Calculated properties

lanthanum lutetium oxide in R3̄; r²SCAN; volume per atom 15.5 Å^3/atom
ScF3 in P6/mmm; PBE0; volume per atom 17.9 Å^3/atom [experiment: volume 17.69 Å³/atom (305 K, diffraction)]
LiInSe2 in P-3m1; HSEsol; volume per atom 21.0 Å^3/atom
Cr(OH)₂F·H₂O in P2₁; r²SCAN+U+rVV10; volume per atom 8.2 Å^3/atom
LiFeS₂ in Pna2₁; r²SCAN+rVV10; volume per atom 19.6 Å^3/atom
A15 Ti3Ir in Pm-3n; GGA-PBE; volume per atom 15.8 Å^3/atom [experiment: volume 15.71 Å³/atom (diffraction)]
ordered In₀.₅Ga₀.₅Te in C2/m; r²SCANh; volume per atom 34.4 Å^3/atom
MnCoRuSi in F4̄3m; r²SCAN; volume per atom 11.9 Å^3/atom
tin(IV) oxide in P3̄m1; r²SCAN+rVV10; volume per atom 13.2 Å^3/atom [experiment: SnO2 (P42/mnm): volume 11.92 Å³/atom (diffraction)]
rubidium bromide in P6₃/mmc; r²SCAN+rVV10; volume per atom 40.0 Å^3/atom [experiment: RbBr (Fm-3m): volume 40.65 Å³/atom (diffraction)]
Ti₃Ru₂PdSb₃ in Imm2; r²SCAN; volume per atom 19.3 Å^3/atom
SrPt₂Au₃ in P6/mmm; r²SCAN; volume per atom 20.2 Å^3/atom
LaRuSi in P4/nmm; r²SCAN; volume per atom 21.6 Å^3/atom [experiment: volume 20.92 Å³/atom (diffraction)]
B2 indium(II) telluride; r²SCAN; volume per atom 28.7 Å^3/atom [experiment: InTe (Fm-3m): volume 29.22 Å³/atom (diffraction)]
CaGeF₆ in R3̄; r²SCAN; volume per atom 14.3 Å^3/atom
ScUS₃ in Cmcm; r²SCAN+rVV10; volume per atom 20.9 Å^3/atom
Pb3Nb4O13 in R3m; r²SCAN+rVV10; volume per atom 14.8 Å^3/atom
BaGe₃P₂S₄ in P1; r²SCAN+rVV10; volume per atom 23.4 Å^3/atom
Hg6PtCl4 in C2/m; r²SCAN+rVV10; volume per atom 27.3 Å^3/atom
plumbous iodide in P4₂/nmc; GGA-PBE; volume per atom 43.5 Å^3/atom [experiment: PbI2 (R-3m): volume 41.84 Å³/atom (diffraction)]
TbHfN₂F in P3m1; r²SCAN; volume per atom 13.0 Å^3/atom
Ba2SbBSe5 in P-1; r²SCAN+rVV10; volume per atom 31.0 Å^3/atom
NOI in Pnma; HSE06+D3; volume per atom 26.5 Å^3/atom
vanadium(IV) chloride in P2/c; r²SCAN+rVV10; volume per atom 23.5 Å^3/atom